DFT results

Calculations on LiBe2Ge2 [P4/nmm, #129] with WC (remark: doubtful) yield a N(E) within ~0.2 eV of E_F of 0.225 states/eV per atom. Calculations on ordered Cd1.5Zn1.5P2 [P-43m, #215] with DFT (PBE) yield a formation enthalpy of 0.1 eV per atom. Calculations on Ca2NBr [R-3m, #166] (+2.25% (0001) biaxial strain, out-of-plane dimension fixed) with rev-vdW-DF2 yield a strain-induced change in total energy of 9.708 meV atom⁻¹ and an avg. in-plane stress (+ = tension) of 3.331 GPa. With DFT-LDA, we obtain for hcp La (+1.6% (0001) biaxial strain, out-of-plane dimension fixed) a N(E) within ~0.2 eV of E_F of 1.825 states/eV per atom, a ⟨v_F⟩ of 3.761 10⁵ m/s, a strain-induced change in total energy of 3.151 meV atom⁻¹ and an avg. in-plane stress (+ = tension) of 0.888 GPa. With DFT (PBE), we obtain for NbWCP [Pmma] (remark: doubtful: it includes the strain energy of another functional's geometry) a formation enthalpy of -0.2 eV per atom. Experimentally, BaTiO3 (tetragonal, P4mm) has a smallest direct gap of 3.13 eV (single crystal, 298 K, from k^2 extrapolation, optical absorption edge). Calculations on orthorhombic BaTiO3 with HSE06 hybrid DFT yield a computed direct band gap of 4.186 eV. With DFT (PBEsol), we obtain for Nb3MoO6 [R3, #146] (under biaxial strain of -0.5% in the (0001) plane) a computed energy band gap of 0.0 eV. With DFT (PBEsol), we obtain for Mg2SSe [P4/mmm] (-0.75% uniaxial strain along [110]) a directionally averaged hole effective mass (harmonic mean) of 0.406 m_0, a strain-induced change in total energy of 0.431 meV atom⁻¹ and a uniaxial stress (+ tensile, − compressive) of -0.960 GPa. Calculations on Pt2AgCu5 [Cmmm, #65] (under biaxial strain of -1.5% in the (010) plane) with DFT (PBEsol) yield a strain-induced change in total energy of 3.322 meV atom⁻¹ and an avg. in-plane stress (+ = tension) of -2.529 GPa. With DFT (PBE), we obtain for a 2D slab of ScSb3Se2Te4 (uniaxial ΔL/L_0 = +1.2% along the in-plane direction orthogonal to a shortest lattice vector) an a-axis length of 4.154 Å, a unit cell dimension b of 7.442 Å, a ⟨d_NN⟩ of 2.841 Å, a thickness t measured between outermost atomic centres of 7.045 Å, a d_min(Te–first shell) of 2.860 Å and a maximum distance from Te to its first-shell neighbors of 3.165 Å. With PBE+D3(BJ), we obtain for Al4TeSeS2 [P3m1] a formation enthalpy of -0.6 eV per atom. As measured, C (Fd-3m) at ambient pressure has a volume of 5.67 Å³/atom (303 K, diffraction). Calculations on C [Fd-3m, #227] (at 2 GPa) with PET-OMAD-S (machine-learned potential) yield an atomic volume of 6 Å³ per atom. Calculations on Ga2AlSbAs2 [Cm] with r2SCAN meta-GGA yield an electron effective mass m* of 0.07 m_0. With PBE0@PBE, we obtain for Cs2PbSnCl6 [P4/m] a computed direct band gap of 2.767 eV. With PBE+U, we obtain for Li4Fe3O6 [P1] a net magnetization of 0.0 Bohr magnetons per atom. With DFT (PBEsol), we obtain for SrSnO2 [P4mm, #99] an atomic volume of 17 Å³ per atom.